Computed values

With r2SCAN meta-GGA, we obtain for a sheet of GeBi2Te4 (remark: doubtful) a VBM depth below vacuum of 5.40 eV. Calculations on VSn4S9Se in P3m1, trigonal with PBE+D3(BJ) yield a net magnetic moment μ of 0.07 Bohr magnetons per atom. Calculations on β-WC (-1.5% biaxial strain parallel to (110)) with MACE-MPA-0 (machine-learned potential) yield a volume per atom of 10.1 Å3/atom. When unstrained WC (P-6m2) is measured, the volume is 10.38 Å³/atom (diffraction). Calculations on Pb2NbTiO6 in P4/mmm (+3.6% biaxial strain in the (110) plane, other dimensions held) with DFT (PBE) (remark: doubtful: the k-mesh, or the interpolation on it, may be too coarse) yield a density of states N(E) averaged over approximately E_F ± 0.2 eV of 0.258 states/eV per atom. With rev-vdW-DF2, we obtain for tin platinum selenide (Sn3PtSe8) in P-3m1, trigonal (-1.6% biaxial strain parallel to (0001)) an energy relative to the unstrained structure of 4.880 meV/atom and an average in-plane stress (tensile positive) of -2.014 GPa. With HSE06@PBE, we obtain for ordered W0.5Mo0.5STe in P3m1, trigonal (+4.5% (0001) biaxial strain, out-of-plane dimension fixed) a calculated E_gap of 0.59 eV. With SevenNet-l3i5 (machine-learned potential), we obtain for RbNi4In6 in P-6m2 (remark: without LO-TO splitting) a highest-frequency Γ mode without LO–TO splitting of 186 cm^-1. With LDA (VWN), we obtain for ordered Ta0.5Nb0.5S1.5Se0.5 in P3m1, trigonal (-0.8% biaxial strain parallel to (0001)) a density of states N(E) averaged over approximately E_F ± 0.2 eV of 0.830 states/eV per atom. With PBE+U, we obtain for cesium vanadium tungsten oxide (CsVW2O9) in Cccm, orthorhombic a highest spin moment of any atom of 0.000 μ_B. Calculations on ordered Ba0.5Sr0.5HfO3 in P4/mmm, tetragonal (+0.75% biaxial strain parallel to (001)) with DFT (PBEsol) (remark: doubtful) yield an energy relative to the unstrained structure of 1.783 meV/atom. With SCAN, we obtain for HfW5CN5 in P3m1, trigonal a density of states N(E) averaged over approximately E_F ± 0.4 eV of 0.356 states/eV per atom. With GFN1-xTB (tight binding), we obtain for Pb4SSe3 in Imma a maximum phonon frequency at Γ (simulation cell) of 247.5 cm^-1. Calculations on indium fluoride (InF3) in Pm-3m, cubic (at the lattice parameters of ScF3) with GW (G0W0@PBE) yield a calculated E_gap of 8.35 eV. In the lab, unstrained InF3 (R-3c) shows a band gap of 8.2 eV. Calculations on intermetallic CuSn4 in Ccce, orthorhombic (-1% [010] uniaxial strain) with DFT (PBEsol) yield a volume per atom of 23.2 Å3/atom. Calculations on MgLa2SiO6 in P4/mmm, tetragonal with DFT (PBEsol) (remark: doubtful) yield an orientationally averaged effective hole mass (harmonic average) of 0.997 m_0. With PET-OMat-S+D3(BJ) (machine-learned potential), we obtain for ordered ZnGa1.5Al0.5O4 in R-3m, rhombohedral (+0.75% biaxial strain parallel to (0001)) a volume per atom of 10.5 Å3/atom.